compound  symmetry  case  method  remark  calculated band gap [eV]  experiment
Au1 Cd1 Sb1  P2<sub>1</sub>3  -  BEEF-vdW  -  0.00  -
Ag1 Te2 Y1  P-3m1  -  AM05  -  0.36  -
Al3 As5 B1 In1  Cm  -  evGW0@r2SCAN  -  1.47  -
Mg5 Se3 Te3 Zn1  P3m1  -  BLYP  -  1.58  -
Be1 Hg3 S2 Se2  Cmm2  -  GGA-PBEsol  doubtful: the gap is so narrow that the bands may be crossed or inverted  0.11  -
HfTiF6  Fm-3m  -  PBEsol+SOC  -  0.00  -
C40 TiSi<sub>2</sub>  P6<sub>2</sub>22  -  HSEsol  -  0.00  TiSi2 (Fddd): band gap = 0 eV (a metal, no gap)
C7 Nb2 Ta3 V2  R3m  +2.4% uniaxial strain along [0001]  DFT-LDA  -  0.00  -
stannite Cu2CdSiTe4  I-42m  -1.2% biaxial strain in the (110) plane  HSE  -  1.24  -
Ba4 Pt1  Pm-3m  -0.75% biaxial strain in the (001) plane  HISS  -  0.00  -
C12H8N2Te4  P-1  at 1 GPa  HSE06+D3(BJ)  -  0.00  -
Sn3P4  P-43m  -  B3LYP  -  1.61  -
In1 P1 Te1 Zn1  R3m  -  r²SCAN  -  0.90  -
Mn1 Ni2 Pt1 W2  P4mm  -0.8% biaxial strain in the (100) plane  HSE  -  0.00  -
Al7 P6 Sb1  Cm  at 0.5 GPa  r2SCANh  -  1.30  -
Zn2CrS4  P1  -  PBEsol+DMFT  not the ground state  0.00  -
InAlPAs  P3m1  -3% uniaxial strain along [1-100]  DFT-LDA  -  0.63  -
Be2 Hg1 S4 Zn1  Cm  -  r2SCAN0  -  3.78  -
C<sub>2</sub>H<sub>2</sub>N<sub>2</sub>S  Pnma  at 4 GPa  HSE06+D3(BJ)  -  3.05  -
Pt1 S4 Zr1  P2/m  -  evGW0@r2SCAN  -  1.70  -
As1 Ga4 P1 Sb2  Amm2  -  sX-LDA  -  0.34  -
Cu2 La3 Zn4  C2/m  -  r2SCAN+D3(BJ)-ATM  -  0.00  -
Ca1 K2 Se2  P-3m1  -  HSE  -  2.93  -
Ge1 N4 Y2 Zn1  I-42m  -  HSE  -  1.91  -